Computed values

| Formula | Symmetry | experiment | Functional | Remark | Cell volume per atom [Å^3/atom] |
|---|---|---|---|---|---|
| Ca4Ag3Bi | R-3m | - | vdW-DF-cx | - | 25.7 |
| GdRhSi (gadolinium rhodium silicide) | Pnma, orthorhombic | - | SevenNet-l3i5 (machine-learned potential) | - | 18.6 |
| TaPt4 | I4/m | - | PET-MAD-S 1.6 (machine-learned potential) | - | 15.6 |
| La4SeS3O4 | Cm, monoclinic | - | PBEsol | - | 19.2 |
| RuCuAl3 intermetallic | I4mm, tetragonal | - | MACE-MPA-0 (machine-learned potential) | - | 13.6 |
| CrRuIrGa intermetallic | F-43m, cubic | - | PET-OMat-S (machine-learned potential) | not the ground state | 13.8 |
| ordered AlAs0.4Sb0.6 | Cm, monoclinic | - | r2SCAN | - | 26.7 |
| CdK2GeSe4 | I-42m, tetragonal | - | PBEsol | - | 26.7 |
| K4NiPdTe4 (potassium nickel palladium telluride) | C2/m, monoclinic | - | PET-OMat-S (machine-learned potential) | - | 32.7 |
| Pt3ZnPbSb | Amm2 | - | SevenNet-l3i5 (machine-learned potential) | - | 20.6 |
| tetragonal TiPbO3 | - | volume 12.68 Å³/atom (298 K, diffraction) | MACE-MPA-0 (machine-learned potential) | - | 14.4 |
| In2Ga2AlN5 | C2 | - | PET-OMat-S (machine-learned potential) | - | 13.1 |
| WMo2Cr intermetallic | P4/mmm, tetragonal | - | r2SCAN+rVV10 | - | 14.6 |
| HfZrTaTe6 (hafnium zirconium tantalum telluride) | Cm, monoclinic | - | HSE06+D3(BJ) | - | 27.3 |
| Ti2NbMn3 intermetallic | P4/mmm, tetragonal | - | PBEsol | - | 13.1 |
| MnCo2Pb intermetallic | Fm-3m, cubic | - | PET-OMat-S (machine-learned potential) | - | 14.1 |
| SnAu2SrSe2S2 | C2, monoclinic | - | PBEsol | - | 26.0 |
| AlMn2B2 MAB phase | - | volume 9.35 Å³/atom (diffraction) | r2SCAN | - | 8.9 |
| SrHN | Cmcm, orthorhombic | - | TM | - | 14.8 |
| ScTaN2 (scandium tantalum nitride) | P63/mmc, hexagonal | - | MACE-MPA-0 (machine-learned potential) | - | 10.8 |
| ordered Mg0.5Cd0.5Te | R3m, rhombohedral | - | HSE06 | - | 34.6 |
| Sc2Se2Te | Immm, orthorhombic | - | r2SCAN | - | 27.0 |
| Ti2NiAs | P21/m | - | r2SCAN | - | 14.8 |
| SrPtO3 | R-3 | - | PBEsol | - | 13.9 |